Simulation summary

Crystal	Space group	System	Theory	Remark	Result	measured
trigonal Hg$_3$MgO$_4$	P3m1, trigonal	-	PBE0	doubtful: the k-mesh, or the interpolation on it, may be too coarse	calculated band-gap energy 0.85 eV	-
GaInSe$_2$	-	2D sheet	PBE+rVV10L	doubtful	electron affinity 4.15 eV	-
In4TeS3	-	sheet	PBEsol	doubtful	E$_{vac}$ − E$_{VBM}$ 5.60 eV	-
orthorhombic CdMg$_2$Te$_5$Zn$_2$	Imm2, orthorhombic	-	HSE06	-	calculated band-gap energy 2.23 eV	-
tetragonal O$_4$PV (100)	I$\bar{4}$, tetragonal	7.9-Å-thick slab	WC	doubtful: it includes the strain energy of another functional's geometry	surface energy σ 0.70 J/m^2	-
cubic boron phosphide	-	neutral B-on-P antisite defect, 54-site supercell, μ_P at the P-rich limit	PBEsol	doubtful	defect formation energy 4.10 eV	-
WMoSe4	Pmma	-	LDA	-	calculated largest E$_g$ near the Fermi energy 0.845 eV; calculated highest occupied to lowest unoccupied eigenvalue gap 0.845 eV	Mo0.5W0.5Se2 (monolayer, P63/mmc): optical gap 1.57 eV (monolayer, 300 K, photoluminescence)
orthorhombic Mg$_2$O$_5$Zn$_3$	Imm2, orthorhombic	neutral missing O atom (site 2 of 3), vs. pure elements, 30 atoms/cell	MACE-MPA-0 (machine-learned potential)	-	defect formation energy 5.30 eV	-
Tl2O	R-3m	sheet, 2 layers	r2SCAN+rVV10	-	electron affinity 3.86 eV	-
magnesium metasilicate (MgSiO$_3$)	-	(100)-oriented slab, around 12 Å in thickness, indices relative to the ordered structure's axes	r2SCAN+D3(BJ)	-	electron affinity 2.76 eV	-
trigonal LuO$_3$Y	P3m1, trigonal	Zr-on-Lu substitution, 1-in-6 doping, with +1% equibiaxial strain parallel to (0001)	PBEsol	doubtful	total magnetic moment per cell 0.751 μ_B; maximum site-projected spin moment 0.299 μ_B	-
trigonal Al$_3$CuPt (11$\bar{2}$0)	P3m1, trigonal	6.4-Å-thick slab	PBE	-	mean nearest-neighbor separation 2.503 Å; vertical distance between the film's topmost and bottommost nuclei 4.442 Å; closest atom–atom distance 2.464 Å	-
trigonal Al$_2$Ge$_2$La (11$\bar{2}$0)	P$\bar{3}$m1, trigonal	6.5-Å-thick slab	PW91+SOC	-	calculated band-gap energy 0.00 eV	bulk Al2Ge2La (P-3m1): band gap 0 eV (a metal, no gap)
orthorhombic HgO$_2$Zn (110)	Cmmm, orthorhombic	18.3-Å-thick slab	PBE+D4	doubtful: the gap is so narrow that the bands may be crossed or inverted	calculated lowest direct band-gap energy E$_{dir}$ 0.033 eV	-
hexagonal S$_3$SeW$_2$	P$\bar{6}$m2, hexagonal	Ta-on-W substitution (site 3 of 3), 8.33% Ta doping	PBE+D3(BJ)	-	lattice parameter a 3.199 Å; lattice parameter c 24.34 Å; mean dopant-site bond length (CN = 6) 2.446 Å; volume change per atom 0.042 %	-
rhombohedral zinc germanium nitride (ZnGeN$_2$)	R3m, rhombohedral	-	PET-OMat-S+D3(BJ) (machine-learned potential)	-	volume per atom 11.7 Å³/atom	ZnGeN2 (Pna21): volume 11.40 Å³/atom (diffraction)
w-BN	P63mc	(11-20) surface, 6.4 Å film	PBE	-	surface energy σ 2.20 J/m^2	-
trigonal Al$_2$AsP (11$\bar{2}$0)	P3m1, trigonal	9.9-Å-thick slab	HSEsol	-	E$_{vac}$ − E$_{VBM}$ 6.06 eV	-
monoclinic Al$_3$As$_2$In$_5$Sb$_6$	Pm, monoclinic	-	r2SCAN	doubtful: it includes the strain energy of another functional's geometry	ΔE$_f$ -0.28 eV atom⁻¹	-
trigonal chromium antimony trisulfide (CrSbS$_3$)	P3m1, trigonal	2D sheet, 3-layer-thick film	rev-vdW-DF2	-	density of states N(E) averaged over approximately E$_F$ ± 0.2 eV 0.445 states/eV per atom; spin polarisation near the Fermi level 92.53 %; maximum site-projected spin moment 2.892 μ_B	-
HfSSe	P3m1	-	PET-OMat-S+D3(BJ) (machine-learned potential)	-	volume per atom 22.9 Å³/atom	-
cubic cadmium telluride	-	Bi-on-Te substitution, substituted fraction x = 1/16	HSE06	doubtful	total magnetic moment per cell 1 μ_B	-
monoclinic Br$_6$Mg$_2$Sn	C2/m, monoclinic	-	PBE+D3(BJ)	-	calculated band-gap energy 2.74 eV	-
trigonal CdCl$_6$PbSn	P312, trigonal	-	LDA	doubtful	orientationally averaged effective hole mass (harmonic average) 0.810 mₑ	-